Simulation summary

DD-PBE0 predicts that C26H18Se2 [#2] (at 2 GPa) has a computed lowest direct bandgap of 3.247 eV.

HSE06 hybrid DFT gives rutile TiO2 [#136] a computed lowest direct bandgap of 3.420 eV and an energy difference ΔE with respect to the Pbcn phase of 1.64 meV per atom. Experiment gives it a smallest direct gap of 3.2 eV (rutile).

HSE12s predicts that C6H2Br2N2O [P212121] (at 2 GPa) has a computed lowest direct bandgap of 2.599 eV and a reciprocal of the direction-averaged inverse hole effective mass of 4.483 m_e.

HSE06 hybrid DFT predicts that Zn3STe2 [Imm2] has a computed lowest direct bandgap of 2.038 eV.

HSE06 hybrid DFT gives Bi2S3 [#56] (+1.6% biaxial strain in the (001) plane) a computed lowest direct bandgap of 2.526 eV. In the lab, Bi2S3 (Pnma) shows a smallest direct gap of 1.7 eV (electrodeposited film).

HSE06 hybrid DFT gives Zn4Li10O9 [#137] (+1.5% biaxial strain in the (001) plane, other dimensions held) a computed lowest direct bandgap of 4.037 eV, a reciprocal of the direction-averaged inverse hole effective mass of 1.885 m_e, an energy difference ΔE with respect to the unstrained lattice of 3.206 meV per atom and a half-trace of the in-plane stress tensor (compression negative) of 3.527 GPa.

GW (G0W0@PBE) predicts that WMoZrO8 [#8] (at 12 GPa) has a computed lowest direct bandgap of 4.624 eV.

HSE06 hybrid DFT gives GeSc2Te4 [#82] a computed lowest direct bandgap of 1.494 eV and a reciprocal of the direction-averaged inverse hole effective mass of 0.645 m_e.

TM gives Al2SSe2 [#109] (at 4 GPa) a computed lowest direct bandgap of 2.233 eV.

mTASK gives C28H16N2 [C2/c] (+3.6% shear strain between [010] and [001]) a computed lowest direct bandgap of 1.948 eV.

HSE06 hybrid DFT predicts that PbMg5Se6 [C2/m] has a computed lowest direct bandgap of 3.193 eV.

HSE06 hybrid DFT predicts that RhCaO6Br [#149] has a computed lowest direct bandgap of 2.842 eV.

HSE06 hybrid DFT predicts that Ir2Na2Rb3KBr12 [#8] has a computed lowest direct bandgap of 3.128 eV.

DFT-LDA gives NaIn2I3 [Immm] a computed lowest direct bandgap of 1.886 eV.

HSE06 hybrid DFT predicts that ZnMgSr4Sb4 [#8] (-0.75% biaxial strain in the (001) plane) has a computed lowest direct bandgap of 1.340 eV.

PBE0 predicts that BaCuSF [P4/nmm] has a computed lowest direct bandgap of 3.466 eV. Experiment gives it an optical gap of 3.2 eV (at about 300 K).

DFT (PBEsol) predicts that CaWO4 [R-3m] (on the lattice of CaUO4) has a computed lowest direct bandgap of 2.101 eV.

r2SCAN meta-GGA gives ScKTe4 [#125] (remark: doubtful: the gap is so narrow that the bands may be crossed or inverted) a computed lowest direct bandgap of 0.833 eV.

GW (G0W0@PBEsol) predicts that MgMoN2 [P63/mmc] (+3% biaxial strain in the (0001) plane, other dimensions held) has a computed lowest direct bandgap of 1.955 eV.

rSCAN predicts that ZnBiNO [P4/nmm] (at 12 GPa) has a computed lowest direct bandgap of 1.099 eV.

LDA+U gives CuPbSeF [P4/nmm] a computed lowest direct bandgap of 1.442 eV.

HSE06+D3(BJ) gives C12H6S6 [#15] a computed lowest direct bandgap of 1.752 eV.

HSE06 hybrid DFT predicts that Pb5S2SeTe2 [#107] (at 6 GPa) has a computed lowest direct bandgap of 0.236 eV.

r2SCAN meta-GGA gives Nb2K3S11 [#15] a computed lowest direct bandgap of 1.728 eV.